DFT results

rock-salt AgCl (space group Fm-3m) / DFT-LDA / a-axis lattice constant 5.359 Å / density 6.187 g/cc / avg. NN distance rNN 2.679 Å / d_min(Ag–first shell) 2.679 Å / distance from silver to the furthest atom in its first coordination sphere 2.679 Å [expt.: a = 5.55 Å (298 K), density 5.59 g/cm³ (rock salt)]
Hf3InN4 (space group Pm-3m) / r²SCAN / longitudinal wave velocity of the polycrystalline aggregate 5.778 km/s / polycrystalline transverse sound velocity 3.211 km/s / θD from elastic constants 466.1 K
Ge4STeSe2 (space group Pm), -1.5% biaxial strain in the (001) plane, other dimensions held / GGA-PBE / directionally averaged hole effective mass (harmonic mean) 0.878 m0
TlPI4 (space group Cmmm) / PET-OMAD-S (machine-learned potential) / V/N 38.9 Å³ per atom
NaSbSTe (space group Pmm2), at 6 GPa / RPBE (remark: doubtful) / DOS within ~0.4 eV of EF 0.207 states/eV per atom
PbAl2HfO6 (space group I-42m) / r²SCAN / a-axis lattice constant 5.225 Å / unit-cell edge length c 7.538 Å / density 8.644 g/cc / avg. NN distance rNN 1.991 Å
cubic perovskite SrNbO3 (space group Pm-3m) / LAK / DOS within ~0.2 eV of EF 0.253 states/eV per atom
BiInSe3, 2D sheet, +3.6% uniaxial strain in its plane, at right angles to a shortest lattice vector / GGA-PBE / electron affinity χ 5.05 eV
TiGe (space group F-43m) / PW91 (remark: doubtful: the cell is unstable against strain in DFT) / c11 51.87 GPa / c12 65.69 GPa / c44 -11.94 GPa
SnCdSe2, 2D sheet, +0.75% uniaxial strain along a shortest lattice vector / HSE06@PBE / calculated band-gap energy 2.01 eV
KNaGeF6 (space group F-43m) / GW (G0W0 from PBE) / calculated band-gap energy 10.36 eV
PtNiAl2 (space group P4/mmm), +3.38% shear strain between [010] and [001] / r²SCAN / DOS within ~0.2 eV of EF 0.363 states/eV per atom / average electron speed at the Fermi level 7.913 10⁵ m/s / E_strain 5.091 meV atom⁻¹ / stress in shear 3.726 GPa
HfSnS2Se2 (space group Pm), +0.8% biaxial strain in the (100) plane / vdW-DF / E_strain 1.083 meV atom⁻¹ / average of the two in-plane principal stresses (tension taken as positive) 0.748 GPa
TiSiC2 (space group P3m1), +1.5% biaxial strain in the (0001) plane, other dimensions held / GGA-PBEsol (remark: doubtful) / me* 0.28 m0
h-boron nitride, +1% biaxial strain in the (0001) plane / DFT-LDA / E_strain 5.937 meV atom⁻¹ / average of the two in-plane principal stresses (tension taken as positive) 10.82 GPa
NiZn (space group R-3m), started as C2/m / GGA-PBE / DOS within ~0.2 eV of EF 0.767 states/eV per atom / average electron speed at the Fermi level 4.136 10⁵ m/s / energy relative to the CsCl-type phase 98.65 meV atom⁻¹
IrPt3Si4 (space group Pm) / PET-OMat-S (machine-learned potential) / Hill shear modulus 78.72 GPa / E_Hill 207.2 GPa
zinc-blende GaAs (space group F-43m), -2.4% biaxial strain in the (001) plane, other dimensions held / GLLB-SC / directionally averaged hole effective mass (harmonic mean) 0.106 m0 [expt.: unstrained GaAs (F-43m): hole mass 0.45 m_e (valence band mass)]
Cd2Hg6S5Se3 (space group P3m1) / Stillinger-Weber (force field) / wavenumber of the lowest-lying optical phonon at the Brillouin zone centre (negative if imaginary) 20.65 cm^-1
SnBiSbTe4, 2D sheet / GGA-PBEsol / ionisation energy 4.96 eV
Fe9Co5Ni2 (space group P4/mmm), -2.4% uniaxial strain along [100] / GGA-PBEsol / calculated band-gap energy 0.00 eV
MnCu7Bi4 (space group Amm2) / SevenNet-l3i5 (machine-learned potential) (remark: doubtful: it relaxed to a cell whose proportions differ from the given one's by over 8%) / V/N 18.4 Å³ per atom
chalcopyrite magnesium silicon nitride / GGA-PBE / a-axis lattice constant 4.623 Å / unit-cell edge length c 8.078 Å / density 3.093 g/cc / avg. NN distance rNN 1.849 Å / d_min(Si–first shell) 1.763 Å / distance from silicon to the furthest atom in its first coordination sphere 1.763 Å [expt.: MgSiN2 (Pna21): density 3.12 g/cm³ (X-ray density, X-ray powder diffraction)]
TiW2NbO8 (space group Cmm2) / LAK / DOS within ~0.4 eV of EF 0.327 states/eV per atom
B2 nickel monoaluminide, on the lattice of IrAl / GGA-PBEsol / c44 79.14 GPa / largest local spin magnetic moment μ_spin 0.000 μB / Voigt-Reuss-Hill Poisson ratio ν_VRH 0.271 / longitudinal wave velocity of the polycrystalline aggregate 5.484 km/s / polycrystalline transverse sound velocity 3.073 km/s / θD from elastic constants 429.1 K [expt.: unstrained NiAl (B2, Pm-3m): C44 112.1 GPa; unstrained NiAl (Pm-3m): Poisson's ratio 0.313 (298 K)]
Al3AsSb2 (space group Cc) / r²SCAN (remark: doubtful) / me* 0.35 m0
alpha-germanium monosulfide / rVV10 / formation energy per atom -0.43 eV atom⁻¹ [expt.: formation enthalpy -69 kJ/mol, or -0.358 eV/atom (298 K)]
B20 PtAl / RPBE / calculated band-gap energy 0.00 eV [expt.: band gap 0 eV (cubic chiral B20 (FeSi type), metallic, no gap)]
Ge5SiN8 (space group F-43m), +4.5% uniaxial strain along [111], other dimensions held / HSE06@PBE / calculated band-gap energy 2.77 eV
WMoO6 (space group Pmm2), -2.4% biaxial strain in the (001) plane / HSE06@PBE / calculated band-gap energy 1.84 eV
titania (TiO2) (space group R32) / GGA-PBE / ε(0) 6.4 [expt.: TiO2 (phase not stated): static permittivity 100 (same at 1 MHz)]
BaHfFe2Si2 (space group P4mm), -0.8% biaxial strain in the (100) plane / GGA-PBE / unit-cell edge length c 7.792 Å / density 6.599 g/cc / avg. NN distance rNN 2.526 Å / d_min(Fe–first shell) 2.302 Å / distance from iron to the furthest atom in its first coordination sphere 2.795 Å / out-of-plane strain normal to (100) 0.356 %